First-principles data

| formula | space group | system | functional | remark | result | experimental value |
|---|---|---|---|---|---|---|
| VMoO5 | - | sheet, +2% uniaxial strain in its plane, at right angles to a shortest lattice vector, other dimensions held | GGA-PBEsol | - | average distance from each atom to its closest neighbor 1.715 Å; separation of the outermost nuclei along the surface normal 6.199 Å; distance from molybdenum to the closest atom in its first coordination shell 1.775 Å; largest Mo–ligand distance in the first coordination shell 1.776 Å | - |
| tetragonal KNbO2S | P4mm | - | GGA-PBE | without LO-TO splitting | highest optical phonon frequency at Γ 483 cm⁻¹ | - |
| orthorhombic chromium niobate | Cmcm | on the lattice of CrVO4 | GGA-PBEsol | doubtful | hole eff. mass (directional harmonic avg.) 2.323 m_0 | - |
| hexagonal Ca3ZrCAs2 | P-6m2 | - | DFT-LDA | doubtful: it includes the strain energy of another functional's geometry | enthalpy of formation -0.54 eV/atom | - |
| tetragonal Fe2Co3Ni3 | P4mm | -0.5% uniaxial strain along [001] | MACE-MPA-0 (machine-learned potential) | - | atomic volume 11.2 Å^3/atom | - |
| hexagonal CoPd | P-6m2 | - | GGA-PBEsol | - | magnetic moment 1.08 μ_B/atom | CoPd (phase not stated): saturation moment per atom = 1.16 μB |
| Cr4MnFeB4 | P4/m | on the lattice of Mo4MnFeB4 | GGA-PBE | - | mean density of states in a window of roughly ±0.2 eV centred on EF 0.841 states/eV per atom; spin polarisation near the Fermi level 16.89 %; highest spin magnetic moment among all atomic sites 2.173 Bohr magnetons | - |
| TaNbS5 | Cm | - | GGA-PBE | - | conduction-band effective mass 0.64 m_0 | - |
| B4 magnesia | - | - | r²SCAN | - | atomic volume 11.8 Å^3/atom | MgO (Fm-3m): volume = 9.34 Å³/atom (diffraction) |
| hexagonal FeB3N4 | P-6m2 | at 1 GPa | vdW-DF-cx | - | mean density of states in a window of roughly ±0.2 eV centred on EF 0.157 states/eV per atom | - |
| tetragonal Sr2PbHfO6 | P4/mmm | - | GGA-PBEsol | doubtful | hole eff. mass (directional harmonic avg.) 0.632 m_0 | - |
| tetragonal ordered Mg0.5Zn0.5SiSb2 | I-4 | - | GGA-PBEsol | - | hole eff. mass (directional harmonic avg.) 0.101 m_0 | - |
| NbP | P63/mmc | started as NiAs type | DFT-LDA | - | atomic volume 15.5 Å^3/atom | - |
| cubic Ba2TiSnO6 | Fm-3m | +2.25% biaxial strain in the (110) plane | GGA-PBE | - | energy relative to the unstrained structure 12.30 meV atom⁻¹; average in-plane stress (tensile positive) 6.319 GPa | - |
| rhombohedral ordered InP0.6As0.4 | R3m | - | PET-OMat-S (machine-learned potential) | - | incompressibility 53 GPa | - |
| rhombohedral Ru2CoPdSi8 | R3m | at 9 GPa | GGA-PBEsol | - | atomic volume 13.7 Å^3/atom | - |
| tetragonal hydrogen chloride | I4mm | at 3 GPa | GW (G₀W₀@LDA) | - | computed smallest direct gap 8.272 eV | - |
| monoclinic Ga3Al3N5P | Cm | - | MACE-MPA-0 (machine-learned potential) | - | enthalpy of formation -0.77 eV/atom | - |
| C15 HfCo2 | Fd-3m | +2% uniaxial strain along [001] | GGA-PBE | - | mean density of states in a window of roughly ±0.2 eV centred on EF 1.280 states/eV per atom; spin polarisation near the Fermi level -45.36 %; highest spin magnetic moment among all atomic sites 0.784 Bohr magnetons; energy relative to the unstrained structure 2.955 meV atom⁻¹; uniaxial stress σ (positive in tension) 3.626 GPa | - |
| K2W3O9 | P-3m1 | - | PET-OMAD-S (machine-learned potential) | - | modulus of rigidity (Hill average) 126.9 GPa; VRH-averaged elastic modulus E 318.7 GPa; elastic stiffness coefficient c11 376.1 GPa; elastic stiffness coefficient c12 119.2 GPa; elastic stiffness coefficient c13 157.8 GPa; elastic stiffness coefficient c33 336.5 GPa | - |
| NbMoSe3Te | P3m1 | -1.6% biaxial strain in the (0001) plane | DFT-LDA | - | mean density of states in a window of roughly ±0.2 eV centred on EF 0.783 states/eV per atom; energy relative to the unstrained structure 6.994 meV atom⁻¹; average in-plane stress (tensile positive) -2.873 GPa | - |
| tetragonal Mg2Ni | I4/mcm | - | MACE-MPA-0 (machine-learned potential) | - | incompressibility 59 GPa | - |
| Ca3SSe2 | P-6m2 | P-6m2 order with 19% unlike pairs | GGA-PBE | - | enthalpy of formation -1.99 eV/atom | - |
| orthorhombic Fe4Ni | Fmmm | -1% biaxial strain in the (001) plane | DFT-LDA | - | mean density of states in a window of roughly ±0.2 eV centred on EF 1.139 states/eV per atom; spin polarisation near the Fermi level 10.23 %; highest spin magnetic moment among all atomic sites 2.006 Bohr magnetons; energy relative to the unstrained structure 3.113 meV atom⁻¹; average in-plane stress (tensile positive) -4.763 GPa | - |